First-principles data

Crystal & Space group & System & Method & Remark & Result & measured \\
\hline
SnGeSi$_2$O$_8$ & Immm, orthorhombic & uniaxial strain ∥ [100]: -1% & PBE0@PBE & - & calculated smallest direct gap 5.344 eV & - \\
Y6AlC2Pb & P4/mmm & -2% biaxial strain in the (001) plane & LDA & - & ε$_{zz}$ (z normal to the (001) plane) 0.719 % & - \\
Cd$_2$SeTe & R3m, rhombohedral & biaxial ε$_∥$ = +3%, (0001) plane & PBE & - & strain energy E$_s$ 11.61 meV atom⁻¹; mean in-plane stress (negative in compression) 1.948 GPa & - \\
CaFeCO2 & P4/mmm & - & SevenNet-0 (machine-learned potential) & - & modulus of rigidity (Hill average) 69.65 GPa; modulus of elasticity (Hill average) 183.4 GPa; C$_{11}$ 266.9 GPa; C$_{12}$ 144.4 GPa; C$_{13}$ 57.98 GPa; C$_{33}$ 456.7 GPa & - \\
CaAl$_2$Si$_2$ & P$\bar{3}$m1, trigonal & - & PBE & - & volume per atom 21.2 A^3/atom & volume 21.11 Å³/atom (diffraction) \\
Ta$_3$VO$_{10}$ & Pm, monoclinic & biaxial ε$_∥$ = -1%, (001) plane & GLLB-SC & - & harmonic average of the effective mass of holes over crystal directions 2.997 mₑ & - \\
Zr4Ni3P8 & P-4m2 & - & SevenNet-l3i5 (machine-learned potential) & without LO-TO splitting & highest-frequency Γ mode without LO–TO splitting 361 cm-1 & - \\
cotunnite (lead(II) chloride) & Pnma, orthorhombic & - & PBEsol & - & mass density 6.037 g/cm3; avg. NN distance r$_{NN}$ 2.846 Å; cell length a 7.535 Å; b-axis lattice constant 4.481 Å; unit-cell parameter c 9.061 Å; mean first-shell distance at the Cl site 2.958 Å & density 5.8 g/cm³ (cotunnite, specific gravity), a = 7.608, b = 4.525, c = 9.03 Å (on the paper's own axes) \\
Ge$_4$SSe$_2$Te & Pmmm, orthorhombic & - & PBEsol & - & softest optical mode frequency at q = 0 (negative if unstable) -118.9 cm-1 & - \\
InGaAlP$_3$ & P3m1, trigonal & in the unit cell of InGaAlAs$_3$ & PET-OMat-S (machine-learned potential) & - & modulus of rigidity (Hill average) 36.09 GPa; modulus of elasticity (Hill average) 82.24 GPa; C$_{11}$ 88.35 GPa; C$_{12}$ 16.00 GPa; C$_{13}$ 8.46 GPa; C$_{33}$ 99.62 GPa & - \\
Fe$_7$CoNi$_6$ & P4/mmm, tetragonal & uniaxial strain ∥ [001]: -2.4% & PBEsol & - & average lateral strain 1.100 % & - \\
NaLiTa$_2$O$_6$ & Cmmm, orthorhombic & - & SevenNet-0 (machine-learned potential) & - & bulk modulus B 139 GPa & - \\
PbCd$_2$S$_3$ & Cc, monoclinic & ordered variant in Cc & RPBE & - & energy relative to the Imm2 ordering 0.040 meV atom⁻¹ & - \\
Gd6Ti2B5 & R-3m & - & PBE+U & - & cell length a 7.328 Å; unit-cell parameter c 18.40 Å & - \\
Ge$_2$SSe & R$\bar{3}$m, rhombohedral & - & PBE & - & modulus of rigidity (Hill average) 46.03 GPa; modulus of elasticity (Hill average) 110.2 GPa; C$_{11}$ 118.2 GPa; C$_{12}$ 25.51 GPa; C$_{13}$ 38.63 GPa; C$_{33}$ 103.6 GPa & - \\
CdSn$_4$SeTe$_4$ & I4mm, tetragonal & - & PBE & - & DOS near E$_F$ (about ±0.2 eV) 0.114 states/eV per atom & - \\
scandium niobate (ScNbO$_4$) & P$\bar{4}$m2, tetragonal & at 10 GPa & LAK & - & volume per atom 10.5 A^3/atom & - \\
ZrSeS & - & 2D form & PBEsol & doubtful & E$_{vac}$ − E$_{CBM}$ 5.29 eV & - \\
SnSi$_3$CGe$_3$ & Pmm2, orthorhombic & -3.6% biaxial strain in (001), no Poisson relaxation & PBEsol+D3(BJ) & - & DOS near E$_F$ (about ±0.2 eV) 0.138 states/eV per atom & - \\
HfSnO$_4$ & P4/mmm, tetragonal & - & MS2 & - & calculated bandgap energy 1.07 eV & - \\
NiIn$_2$ & P$\bar{3}$m1, trigonal & - & PBEsol & doubtful: the cell is unstable against strain in DFT & C$_{11}$ 72.67 GPa; C$_{12}$ 82.55 GPa; C$_{13}$ 59.82 GPa; C$_{33}$ 151.8 GPa; C$_{44}$ -7.02 GPa & - \\
Co$_2$Ni$_3$Si$_{10}$ & R$\bar{3}$m, rhombohedral & biaxial ε$_∥$ = -0.8%, (0001) plane & PBE & - & DOS near E$_F$ (about ±0.4 eV) 0.211 states/eV per atom & - \\
SiO2 & Fd-3m & +1.2% uniaxial strain along [001] & PBE & - & calculated bandgap energy 5.88 eV & SiO2 (P3221): optical gap 8.5 eV (the onset of absorption, not the exciton's peak, at 80 K, by optical absorption, on a single crystal) \\
In$_3$GaSe$_2$S$_2$ & P3m1, trigonal & biaxial ε$_∥$ = -4.5%, (0001) plane & PET-OMAD-S+D3(BJ) (machine-learned potential) & - & volume per atom 23.4 A^3/atom & - \\
AlBNSb & P$\bar{6}$m2, hexagonal & - & HSE06 & doubtful: the step to a band edge, which was taken from another method's bands, may not hold here & calculated bandgap energy 0.30 eV & - \\
cesium silver antimony bromide double perovskite & Fm$\bar{3}$m, cubic & - & r2SCAN & - & mass density 4.565 g/cm3; avg. NN distance r$_{NN}$ 3.038 Å; cell length a 11.24 Å; avg. NN distance at the Cs site (12 neighbors) 3.973 Å & a = 11.158 Å (single crystal, single-crystal X-ray diffraction) \\
HfZrS$_2$Se$_2$ & Pm, monoclinic & uniaxial strain ∥ [010]: +1.6% & PET-OMat-S+D3(BJ) (machine-learned potential) & without LO-TO splitting & highest-frequency Γ mode without LO–TO splitting 305 cm-1 & - \\
Rb2Mg8YLuSb8 & C2/m & -2% biaxial strain in the (001) plane & PET-OMAD-S (machine-learned potential) & - & volume per atom 28.1 A^3/atom & - \\
CoRh & P-6m2 & - & PBE & - & mass density 10.47 g/cm3; avg. NN distance r$_{NN}$ 2.600 Å; cell length a 2.656 Å; unit-cell parameter c 4.200 Å; avg. NN distance at the Rh site (12 neighbors) 2.628 Å & - \\
cubic AuNbSr$_2$O$_6$ & Fm$\bar{3}$m & - & MACE-MPA-0 (machine-learned potential) & - & softest optical mode frequency at q = 0 (negative if unstable) -181.5 cm-1 & - \\
PbTiO3 & R32 & - & MACE-MPA-0 (machine-learned potential) & - & volume per atom 13.8 A^3/atom & PbTiO3 (P4mm): volume 12.66 Å³/atom (90 K, diffraction) \\
zinc germanium nitride (ZnGeN$_2$) & R$\bar{3}$m, rhombohedral & - & PBE+D3(BJ) & - & softest optical mode frequency at q = 0 (negative if unstable) 99.58 cm-1 & - \\